Calculated properties

Compound	Space group	Case	Method	Ionization potential (IP) [eV]	experiment
Ca2Ga2O5	Ima2	(010) surface, ending in half a plane of O over O, from the bulk band edges	HSE06	7.4	-
LaSb3O9	Cmcm	(100) face, terminated by 2 O, with LaSb3O5 beneath, from the bulk band edges	HSE06	8.7	-
ramsdellite TiO2	Pnma	(100) surface, ending in O over Ti, from the bulk band edges	HSE06	9.0	TiO2 (anatase, I41/amd): ionisation energy = 7.3 eV (valence band maximum relative to vacuum)
tetragonal SrSnO3	I4/mcm	(110) face, O-terminated, with Sn2O2 beneath, from the bulk band edges	r2SCAN	6.2	SrSnO3 (Pnma): ionisation energy = 7.923 eV (film, 11 nm, in situ UPS)
α-AgF2	Pbca	(100) face, terminated by half a layer of F, with half a layer of Ag, F, half a layer of F and Ag beneath, from the bulk band edges	r2SCAN	7.3	-
BaLu2O4	Fd-3m	(311) face, terminated by half a layer of Lu, with 2 O beneath, from the bulk band edges	HSE06	4.9	-
(NH4)2NaInF6	Fm-3m	(110) surface, ending in 2 F over 2 H, from the bulk band edges	r2SCAN	8.9	-
CuAlTeSe	Cc	(11-1) face, Se-terminated, with Al beneath, from the bulk band edges	r2SCAN	5.1	-
ordered Mg0.4Cd0.2Zn0.4Te	I-4m2	(001) face, terminated by half a layer of Zn, with Te and Cd beneath, from the bulk band edges	HSE06	5.7	-
CaIr2P2	P3_221	(10-10) face, terminated by half a layer of P, with Ca beneath, from the bulk band edges	r2SCAN	3.6	-
Sr5Bi2O2	P4/mmm	(101) face, terminated by half a layer of Bi, with Sr beneath, from the bulk band edges	r2SCAN+rVV10	3.6	-
Sb2Te2S	R-3m	(0001) face, Te-terminated, with Sb beneath, from the bulk band edges	HSE06	4.8	-